| crystal | symmetry | case | functional | remark | result | experiment |
|---|---|---|---|---|---|---|
| trigonal ordered HgSe0.5Te0.5 | No. 156 | +2.4% strain along the [11-20] axis, no transverse cell relaxation | PET-OMAD-S (machine-learned potential) | - | strain energy Es 3.432 meV atom⁻¹; uniaxial stress (tension positive) 1.412 GPa | - |
| hexagonal ZrMoS4 | No. 187 | under biaxial strain of -0.8% in the (0001) plane | LDA | without LO-TO splitting | highest optical phonon frequency at Γ 435 cm-1 | - |
| trigonal Ga4N3As | No. 156 | - | r2SCAN | - | formation enthalpy -0.34 eV/atom | - |
| Ti2Ag | I4/mmm | +2% biaxial strain in the (001) plane | PBEsol | - | lattice constant a 2.957 Å; cell parameter along the c axis 11.52 Å; crystal density 6.713 g/cm^3; mean nearest-neighbour distance 2.806 Å; shortest Ag–neighbor distance in the first coordination shell 2.872 Å; distance from silver to the furthest atom in its first coordination sphere 2.957 Å | unstrained Ti2Ag (MoSi2 type (C11b), I4/mmm): a = 2.96, c = 11.85 Å (converted to the accepted unit cell) |
| hexagonal ordered CrP0.5As0.5 | No. 187 | - | PET-OMat-S (machine-learned potential) | - | c44 118.1 GPa; Poisson's ratio from the Hill-averaged bulk and shear moduli 0.150; aggregate compressional wave velocity VP 4.729 km/s; transverse elastic wave velocity in the polycrystal 3.034 km/s; θD^el 402.1 K | - |
| cubic TaRu3 | No. 221 | - | PBE | - | density of states N(E) averaged over approximately EF ± 0.2 eV 1.155 states/eV per atom; mean carrier speed at the Fermi energy 4.570 10⁵ m/s | - |
| ordered W0.5Mo0.5Te2 | - | sheet, biaxially strained in plane by +4% | PW91 | - | E_vac − E_CBM 4.65 eV | - |
| FeBiSbTe4 | - | sheet | PBE | - | magnetization M 0.56 Bohr magnetons per atom | - |
| trigonal TaW2Mo3N6 | No. 156 | under biaxial strain of +0.75% in the (11-20) plane | rSCAN | - | density of states N(E) averaged over approximately EF ± 0.4 eV 0.654 states/eV per atom | - |
| tetragonal NbAs (niobium arsenide) | No. 109 | - | r2SCAN | - | V/N 17.7 Å^3/atom | volume = 17.39 Å³/atom (diffraction) |
| monoclinic CuAlI4 | No. 10 | pressure: 1.5 GPa | PBE+D3(BJ) | - | calculated Eg^dir 0.692 eV | - |
| TaWS4 | - | sheet, uniaxially strained by +1.5% along a shortest lattice vector | PW91 | - | vacuum work function 5.89 eV | - |
| LiCuBr2 | P-4m2 | +0.75% biaxial strain in the (001) plane | r2SCAN+D3(BJ) | - | calculated Eg^dir 2.185 eV | - |
| orthorhombic Rb2AgTaS4 | No. 70 | - | r2SCAN | - | crystal density 4.037 g/cm^3; mean nearest-neighbour distance 2.618 Å; lattice constant a 5.960 Å; unit cell dimension b 13.70 Å; cell parameter along the c axis 23.69 Å; average nearest-neighbor distance at the 8-coordinate Rb site 3.600 Å | a = 5.953, b = 13.56, c = 23.5 Å (diffraction, on the paper's own axes) |
| trigonal Zr4Mo2CN | No. 164 | - | LDA | - | density of states N(E) averaged over approximately EF ± 0.2 eV 1.095 states/eV per atom | - |
| orthorhombic Al2SnO5 | No. 63 | - | PBEsol | - | calculated Eg^dir 3.346 eV | - |
| cubic Tl2SnCl6 (thallium hexachlorostannate) | No. 225 | under biaxial strain of -2.4% in the (001) plane | r2SCAN | - | crystal density 5.004 g/cm^3; mean nearest-neighbour distance 2.666 Å; shortest Cl–neighbor distance in the first coordination shell 2.431 Å; distance from chlorine to the furthest atom in its first coordination sphere 2.459 Å; out-of-plane strain ε⊥ for the (001) orientation 2.480 % | - |
| trigonal ordered AlAs0.5Sb0.5 | No. 156 | - | LDA | - | V/N 25.3 Å^3/atom | - |
| tetragonal ordered Ba0.5Sr0.5F2 | No. 123 | under biaxial strain of +1% in the (100) plane | PBE | without LO-TO splitting | highest optical phonon frequency at Γ 320 cm-1 | - |
| trigonal ordered Mg0.25Cd0.5Zn0.25O | No. 156 | - | PBE | without LO-TO splitting | highest optical phonon frequency at Γ 576 cm-1 | - |
| hexagonal MoCo9 | No. 187 | - | PBEsol | - | formation enthalpy 0.09 eV/atom | - |
| ZrSiS | P4/nmm | - | PW91 | without LO-TO splitting | highest optical phonon frequency at Γ 337 cm-1 | highest zone-centre phonon = 347 cm⁻¹ (tetragonal PbFCl-type, single crystal, 300 K, Raman spectroscopy) |
| VMoO5 (vanadyl molybdate) | - | sheet, -1% in-plane uniaxial strain perpendicular to the shortest lattice vector | HSE03 | doubtful | maximum local spin moment 0.642 μB | - |
| ordered Sn0.5Ge0.5Te | - | sheet | PET-MAD-S 1.6 (machine-learned potential) | doubtful: it relaxed to a cell whose proportions differ from the given one's by over 8% | lowest zone-center optical phonon frequency (negative if imaginary) 48.25 cm-1 | - |